Simulation summary

PrCd₃P₃ in P6₃/mmc
functional: r2SCAN+rVV10
V/N: 24 Å³ per atom
experimental value: volume 23.51 Å³/atom (diffraction)

MgZn₄Se₅ in P3m1
functional: r2SCAN
V/N: 23 Å³ per atom

K₂Fe₄O₇ in P-31m
functional: r2SCAN+U
V/N: 12 Å³ per atom

InAsSe₃ in Cmc2₁
functional: r2SCAN+rVV10
V/N: 25 Å³ per atom

Zr₂Cu₂In in P4/mbm, ISPIN = 1
functional: r2SCAN
V/N: 18 Å³ per atom

Ag₂SiS₃ in P2₁/c
functional: r2SCAN+rVV10
V/N: 21 Å³ per atom

V₂Mn₄Al₃ in P-3m1
functional: r2SCAN
V/N: 14 Å³ per atom

Pd₄InAs in Pnma
functional: r2SCAN
V/N: 16 Å³ per atom

V₆IrGa in Pm-3
functional: r2SCAN
V/N: 13 Å³ per atom

Ag₂GeO₃ in P2₁2₁2₁
functional: r2SCAN
V/N: 14 Å³ per atom

ThZr₂Fe₉ in R-3m
functional: r2SCAN
V/N: 15 Å³ per atom

Zn2Si2Sb3P in C2
functional: r2SCAN
V/N: 25 Å³ per atom

BeGa2SiN4 in I-4
functional: r2SCAN
V/N: 10 Å³ per atom

Zr7VPd16Ga8 in Fm-3m, no spin
functional: r2SCAN
V/N: 16 Å³ per atom

Ca2DyRuO6 in C2/m
functional: r2SCAN+rVV10
V/N: 13 Å³ per atom

K₂Y₂B₂P₄O₁₆(OH)₂ in P-1
functional: r2SCAN
V/N: 13 Å³ per atom

InGeO₃ in P-31m
functional: r2SCAN
V/N: 15 Å³ per atom

Cu₂SiTeS₂ in Cmc2₁
functional: r2SCAN
V/N: 20 Å³ per atom

Mg₂ZrIn₃ in Cmmm
functional: r2SCAN
V/N: 22 Å³ per atom

Sc₆GeTe₅ in P-62m
functional: r2SCAN
V/N: 25 Å³ per atom

Ti4NbGe3 in I4/mcm
functional: r2SCAN
V/N: 16 Å³ per atom

NaAg2CuTe2 in C2/m
functional: r2SCAN
V/N: 24 Å³ per atom

Ir₃Al₄ in Pnma, ISPIN = 1
functional: r2SCAN
V/N: 15 Å³ per atom

Ba₂CoO₄ in Pnma
functional: r2SCAN
V/N: 17 Å³ per atom
experimental value: volume 16.52 Å³/atom (diffraction)